Ti2Ga2SnGe (P4mm)
functional: DFT-PBEsol
lattice parameter along the a axis: 4.035 Å
c: 6.483 Å
crystallographic density Dx: 6.711 g/cm3
average nearest-neighbor distance: 2.648 Å
shortest Sn–neighbor distance in the first coordination shell: 2.603 Å
maximum first-shell Sn–neighbour separation r_max: 2.871 Å

Cu4SiCO6 (C2), at 4 GPa
functional: DFT-PBE
lattice parameter along the a axis: 5.779 Å
b-axis lattice constant: 10.86 Å
c: 5.631 Å
crystallographic density Dx: 3.956 g/cm3
average nearest-neighbor distance: 1.603 Å
shortest C–neighbor distance in the first coordination shell: 1.276 Å

C6CoV9 (#87)
functional: DFT-PBE
lattice parameter along the a axis: 5.328 Å
c: 10.49 Å

Li2NbO6Ta (#146), (0001)-plane biaxial strain: -1.2%
functional: DFT-PBE
lattice parameter along the a axis: 5.124 Å
c: 14.04 Å
crystallographic density Dx: 5.986 g/cm3
average nearest-neighbor distance: 1.927 Å
shortest O–neighbor distance in the first coordination shell: 1.897 Å
maximum first-shell O–neighbour separation r_max: 2.287 Å

CdGdHgPt (#216), +0.8% [111] uniaxial strain
functional: DFT-PBE
lattice parameter along the a axis: 7.046 Å
crystallographic density Dx: 12.64 g/cm3
average nearest-neighbor distance: 3.040 Å
shortest Pt–neighbor distance in the first coordination shell: 3.034 Å
maximum first-shell Pt–neighbour separation r_max: 3.100 Å
average strain perpendicular to the loading direction: -0.313 %

Ge2NiPd (#31), +1% [001] uniaxial strain
functional: DFT-PBEsol
lattice parameter along the a axis: 3.500 Å
b-axis lattice constant: 5.527 Å
c: 6.039 Å
crystallographic density Dx: 8.824 g/cm3
average nearest-neighbor distance: 2.409 Å
shortest Pd–neighbor distance in the first coordination shell: 2.399 Å

NbSi4Ti2V (#47)
functional: DFT-PBE
lattice parameter along the a axis: 3.513 Å
b-axis lattice constant: 4.398 Å
c: 7.532 Å
crystallographic density Dx: 5.021 g/cm3
average nearest-neighbor distance: 2.555 Å
shortest Si–neighbor distance in the first coordination shell: 2.519 Å

Lu2Mn2O7 (#227)
functional: PBE+U
lattice parameter along the a axis: 9.883 Å
measured: a = 9.815 Å (powder)

Sr2HfRuO6 (I4/m), -1% biaxial strain in the (001) plane
functional: DFT-PBEsol
lattice parameter along the a axis: 5.566 Å
c: 8.102 Å
crystallographic density Dx: 7.287 g/cm3
average nearest-neighbor distance: 2.097 Å
shortest Hf–neighbor distance in the first coordination shell: 2.043 Å
maximum first-shell Hf–neighbour separation r_max: 2.067 Å

w-boron nitride (#186), -1.5% [11-20] uniaxial strain
functional: DFT-PBEsol
lattice parameter along the a axis: 2.536 Å
c: 4.206 Å
crystallographic density Dx: 3.550 g/cm3
average nearest-neighbor distance: 1.546 Å
shortest B–neighbor distance in the first coordination shell: 1.546 Å
maximum first-shell B–neighbour separation r_max: 1.574 Å
measured: unstrained BN (wurtzite, P63mc): a = 2.56, c = 4.23 Å, density = 3.48 g/cm³ (300 K)

GeP4Si2 (#11)
functional: DFT (r2SCAN)
lattice parameter along the a axis: 9.786 Å
b-axis lattice constant: 3.685 Å
c: 9.822 Å
crystallographic density Dx: 2.713 g/cm3
average nearest-neighbor distance: 2.242 Å
β (conventional cell): 119.1 deg

CdTe2Zn (#160)
functional: DFT-PBE
lattice parameter along the a axis: 4.519 Å
c: 22.27 Å
crystallographic density Dx: 5.478 g/cm3
average nearest-neighbor distance: 2.726 Å
shortest Te–neighbor distance in the first coordination shell: 2.674 Å
maximum first-shell Te–neighbour separation r_max: 2.853 Å

double perovskite Ba2CoMoO6, under 5 GPa
functional: DFT (r2SCAN)
lattice parameter along the a axis: 7.972 Å
crystallographic density Dx: 6.889 g/cm3
average nearest-neighbor distance: 2.119 Å
shortest O–neighbor distance in the first coordination shell: 1.928 Å
maximum first-shell O–neighbour separation r_max: 2.058 Å
volumetric strain: -3.129 %
measured: Ba2CoMoO6 (Fm-3m) at ambient pressure: a = 8.086 Å

SSeZn2 (#156), (0001)-plane biaxial strain: +1%
functional: DFT-PBEsol
lattice parameter along the a axis: 3.924 Å
c: 18.97 Å
crystallographic density Dx: 4.761 g/cm3
average nearest-neighbor distance: 2.365 Å
shortest Zn–neighbor distance in the first coordination shell: 2.320 Å
maximum first-shell Zn–neighbour separation r_max: 2.452 Å

Mg3Te4Zn (#215), (111)-plane biaxial strain: -2%
functional: DFT-PBE
lattice parameter along the a axis: 6.376 Å
crystallographic density Dx: 4.159 g/cm3
average nearest-neighbor distance: 2.719 Å
shortest Mg–neighbor distance in the first coordination shell: 2.782 Å
maximum first-shell Mg–neighbour separation r_max: 2.805 Å
strain perpendicular to the (111) plane: 1.517 %

LuTaO4 (P-4m2)
functional: DFT-PBE
lattice parameter along the a axis: 3.564 Å
c: 5.327 Å
crystallographic density Dx: 10.30 g/cm3
average nearest-neighbor distance: 2.077 Å
shortest Lu–neighbor distance in the first coordination shell: 2.137 Å
maximum first-shell Lu–neighbour separation r_max: 2.137 Å
measured: LuTaO4 (phase not stated): density = 9.75 g/cm³

AlGaN3Y (#44)
functional: DFT-PBEsol
lattice parameter along the a axis: 3.076 Å
b-axis lattice constant: 4.586 Å
c: 9.241 Å
crystallographic density Dx: 5.800 g/cm3
average nearest-neighbor distance: 2.083 Å
shortest Y–neighbor distance in the first coordination shell: 2.298 Å

BiGe2SbTe5 (#8), (010)-plane biaxial strain: +3%
functional: DFT-PBE
lattice parameter along the a axis: 14.19 Å
b-axis lattice constant: 6.147 Å
c: 10.02 Å
crystallographic density Dx: 5.877 g/cm3
average nearest-neighbor distance: 2.842 Å
shortest Te–neighbor distance in the first coordination shell: 2.717 Å

S5Se3Sn4 (#8), (001)-plane biaxial strain: +0.75%
functional: PBE+D3(BJ)
lattice parameter along the a axis: 13.01 Å
b-axis lattice constant: 7.522 Å
c: 5.854 Å
crystallographic density Dx: 5.054 g/cm3
average nearest-neighbor distance: 2.631 Å
shortest Sn–neighbor distance in the first coordination shell: 2.602 Å

cubic perovskite AlBiO3 (#221)
functional: DFT-PBE
lattice parameter along the a axis: 3.793 Å
crystallographic density Dx: 8.639 g/cm3
average nearest-neighbor distance: 2.054 Å
measured: AlBiO3 (perovskite, R3c): density = 8.201 g/cm³ (from unit-cell volume)

HfZr4O10 (I4/mmm), -2.25% biaxial strain in the (001) plane
functional: DFT-PBEsol
lattice parameter along the a axis: 3.496 Å
c: 25.53 Å
crystallographic density Dx: 7.489 g/cm3
average nearest-neighbor distance: 2.162 Å
shortest O–neighbor distance in the first coordination shell: 2.154 Å
maximum first-shell O–neighbour separation r_max: 2.168 Å

AlInO3 (#194), (0001)-plane biaxial strain: +0.75%
functional: DFT (r2SCAN)
lattice parameter along the a axis: 3.277 Å
c: 11.81 Å
crystallographic density Dx: 5.739 g/cm3
average nearest-neighbor distance: 1.937 Å
shortest O–neighbor distance in the first coordination shell: 1.871 Å
maximum first-shell O–neighbour separation r_max: 1.892 Å

F2OSn2 (#12)
functional: rev-vdW-DF2
lattice parameter along the a axis: 9.211 Å
b-axis lattice constant: 7.905 Å
c: 5.179 Å
crystallographic density Dx: 5.184 g/cm3
average nearest-neighbor distance: 2.136 Å
β (conventional cell): 98.06 deg
measured: a = 9.296, b = 8.076, c = 5.074 Å (diffraction structure determination, on the paper's own axes), density = 5.11 g/cm³ (single crystal, measured density)

CoSi2Y2 (#12)
functional: DFT-PBE
lattice parameter along the a axis: 10.46 Å
b-axis lattice constant: 4.128 Å
c: 9.999 Å
β (conventional cell): 119.1 deg